Crystal; Space group; System; Theory; Remark; Magnetic moment [μB/atom]; measured
BaHfCr2O7; Imma, orthorhombic; -; DFT (PBEsol); -; 0.36; -
Mo6FeSe8; R-3, rhombohedral; -; optB88-vdW; -; 0.23; -
La2FeAlO6; C2/m; -; r2SCAN meta-GGA; -; 0.50; -
GdNi4Sn2; P4_2/mnm, tetragonal; -; PBE+U; -; 0.00; -
HfV2O6; C222, orthorhombic; ferromagnetically ordered; rSCAN; -; 0.22; -
MnCo3; Pm-3m, cubic; at the lattice parameters of IrCo3; DFT-LDA; doubtful; 0.19; unstrained Co0.75Mn0.25 (alloy, Fm-3m): saturation moment per atom = 0.5 μB (magnetisation)
ZrMoMn2Ru4; R-3m; -; r2SCAN meta-GGA; -; 1.04; -
K2ZnVO4; Cmc2_1, orthorhombic; -; r2SCAN meta-GGA; -; 0.12; -
VSnS4; -; isolated sheet, both in-plane lattice constants changed by -0.75%; DFT (PBEsol); -; 0.11; -
In3Mn3V2O14; P31m, trigonal; -; PBE+U; -; 0.55; -
EuSiAs; Pnma, orthorhombic; -; PBE+U; -; 2.33; -
SrBaRu2O6; P4/mmm; -1.5% biaxial strain in the (001) plane; revPBE; -; 0.34; -
AsVSe4; P-6m2, hexagonal; -; DFT-LDA; -; 0.14; -
Cr3Ag4CuO8; P2, monoclinic; -; PBE+U; -; 0.10; -
FeCoNi2; Cmmm; -; DFT (PBE); -; 1.42; -
titanium(II) chloride; P-3m1, trigonal; -; DFT (PBEsol); -; 0.09; -